Ga2PSb, (010) film, about 7 Å thick ({11-20} on the underlying hexagonal axes), with Al for the outermost Ga by DFT (PBEsol) (remark: doubtful) -> average DOS within approximately ±0.2 eV of the Fermi level 0.401 states/eV per atom
tetragonal ordered GaAs₀.₇₅Sb₀.₂₅ [I4̄2m], silicon substituting for gallium (Si_Ga), sublattice concentration 1/20 by r2SCAN meta-GGA -> lattice parameter a 5.798 angstrom, unit cell dimension c 11.57 angstrom, mean dopant–neighbour distance over the 4 closest atoms 2.460 angstrom, relative change in volume per atom 0.511 %
Fe5Al8 [I-43m], Ge substituting for Al (11-fold site), 1 in 16 by HSEsol -> average DOS within approximately ±0.4 eV of the Fermi level 0.302 states/eV per atom, spin polarisation near the Fermi level -13.80 %, net spin magnetisation per cell 20.64 Bohr magnetons, largest single-site spin moment (m_max) 2.776 Bohr magnetons
tetragonal ordered Mg₀.₅Cd₂.₅Y₄Ag [I4/mmm] by DFT (PBEsol) -> ΔH_f -0.33 eV per atom
orthorhombic Ba₃Au₃Ag₂ [Cmcm] by DFT (PBEsol) -> volume per atom 27.8 Å^3/atom
tetragonal Pt₅InBi [P4/mmm] by MVS -> average DOS within approximately ±0.4 eV of the Fermi level 0.312 states/eV per atom
hexagonal Mg₆Y₂Zr [P6/mmm] by WC -> C33 78.38 GPa, C44 19.56 GPa, polycrystalline Poisson's ratio ν (Hill average) 0.246, longitudinal sound speed in the polycrystalline material 5.201 km/s, polycrystalline transverse sound velocity 3.017 km/s, Debye temperature from elastic constants 344.6 K
monoclinic ordered Mg₀.₂₅Cd₀.₅Zn₀.₂₅Te₀.₇₅S₀.₂₅ [Cm] by HSE06 hybrid DFT -> ΔH_f -0.74 eV per atom
γ-GaSe, ruthenium substituting for selenium (Ru_Se) (site 2 of 2), sublattice concentration 1/14 by rVV10 -> energy of substitution 3.96 eV
CsRbPdH4 [I-4m2] by DFT (PBEsol) -> longitudinal sound speed in the polycrystalline material 2.429 km/s, polycrystalline transverse sound velocity 1.258 km/s, Debye temperature from elastic constants 148.9 K
tetragonal Ni₆GeTe₂ [I4mm], (100) facet, 5.5 Å thin film by HSE06 hybrid DFT -> average DOS within approximately ±0.2 eV of the Fermi level 0.462 states/eV per atom
triclinic ordered Sr₀.₅Ca₀.₅AsP₂ [P1] by r2SCAN meta-GGA -> volume per atom 22.7 Å^3/atom
rhombohedral Pd₃Pb₂Se₂ [R3̄m] by r2SCAN meta-GGA -> lattice parameter a 6.000 angstrom, unit cell dimension c 14.63 angstrom [experiment: a = 5.893, c = 14.621 Å (diffraction)]
trigonal GaSF [P3m1], 2D form, thickness 1 layer by r2SCAN+D3(BJ) -> calculated min. direct gap 4.124 eV
monoclinic Ba₂Pt₈As [Cm], neutral platinum vacancy defect (Vac_Pt) (next to 1 As and 7 Pt), 33 atoms/cell by SG4 -> average DOS within approximately ±0.4 eV of the Fermi level 0.577 states/eV per atom
tetragonal Ta₂NbVO₁₀ [P4̄m2] by PET-OMAD-S (machine-learned potential) -> arithmetic mean of the Voigt and Reuss shear moduli 49.05 GPa, VRH Young's modulus 128.5 GPa, highest Gamma-point phonon wavenumber of the calculated cell 994.0 1/cm, mixing energy relative to TaVO₅ and TaNbO₅ in the P4/n structure 11.58 meV per atom, polycrystalline Poisson's ratio ν (Hill average) 0.310, longitudinal sound speed in the polycrystalline material 5.544 km/s
hexagonal HfGe₂ [P6₂22], (0001) facet, 11.6 Å thin film by DFT (PBEsol) -> E_surf 1.76 J m⁻²
HfZrGe2 [Pmc21], (010) surface, 16.0 Å film by rev-vdW-DF2 -> average DOS within approximately ±0.2 eV of the Fermi level 0.629 states/eV per atom
rhombohedral KAg₂AlF₆ [R3̄], lead substituting for aluminum (Pb_Al), sublattice concentration 1/4 by HSE06 hybrid DFT -> energy of substitution 7.49 eV
orthorhombic AgPSe [Pnma], (100) facet, 6.1 Å thin film by HSE06 hybrid DFT -> average DOS within approximately ±0.2 eV of the Fermi level 0.097 states/eV per atom
tetragonal Pd₄AuIn₃ [P4/mmm], neutral indium-on-palladium antisite defect (In_Pd) (site 2 of 2), 32 atoms/cell by DFT (PBEsol) -> average DOS within approximately ±0.4 eV of the Fermi level 0.344 states/eV per atom
Ga4Al3P2As5 [P1], C substituting for P (next to 2 Al and 2 Ga), 1 in 4 by HSE06 hybrid DFT -> calculated largest gap near E_F 1.685 eV, calculated energy gap between occupied and unoccupied states 0.000 eV
tetragonal NbMo₅Ir₂ [P4̄m2], iron substituting for molybdenum (Fe_Mo) (site 1 of 2), sublattice concentration 1/20 by PET-OMat-S (machine-learned potential) -> energy of substitution 0.43 eV
Ba2SrAlO [P4/mmm] by DFT (PBEsol) -> C33 67.70 GPa, C44 25.25 GPa, polycrystalline Poisson's ratio ν (Hill average) 0.258, longitudinal sound speed in the polycrystalline material 3.865 km/s, polycrystalline transverse sound velocity 2.208 km/s, Debye temperature from elastic constants 235.9 K
tetragonal MgNi₄Ag₄ [I4/mmm] by r2SCAN meta-GGA -> average DOS within approximately ±0.4 eV of the Fermi level 0.721 states/eV per atom, spin polarisation near the Fermi level -51.11 %, largest single-site spin moment (m_max) 0.518 Bohr magnetons
In3Al2N2P3 [Imm2] by PET-OMAD-S (machine-learned potential) (remark: without LO-TO splitting) -> maximum zone-center phonon frequency (no LO-TO splitting) 502 1/cm
orthorhombic KCaClBr₂ [Cmcm] by SevenNet-0 (machine-learned potential) (remark: without LO-TO splitting) -> maximum zone-center phonon frequency (no LO-TO splitting) 212 1/cm
rhombohedral ordered AlP₀.₅As₀.₅ [R3̄m], neutral arsenic vacancy defect (Vac_As), 32 atoms/cell by PBEsol+D3(BJ) -> average DOS within approximately ±0.4 eV of the Fermi level 0.242 states/eV per atom
triclinic Na₄NiTeO₆ [P1̄] by r2SCAN meta-GGA -> largest single-site spin moment (m_max) 1.666 Bohr magnetons
cubic CoNiAs [F4̄3m] by PET-OMat-S (machine-learned potential) -> arithmetic mean of the Voigt and Reuss shear moduli 54.37 GPa, VRH Young's modulus 146.8 GPa, C11 212.5 GPa, C12 137.9 GPa, C44 69.97 GPa, polycrystalline Poisson's ratio ν (Hill average) 0.350
monoclinic TlHfSe₂Cl [P2₁/m], (100) facet, 8.2 Å thin film by WC -> E_vac − E_VBM 5.48 eV
trigonal BaBePH [P3m1], (112̄0) facet, 9.9 Å thin film by rVV10+SOC -> E_vac − E_VBM 3.74 eV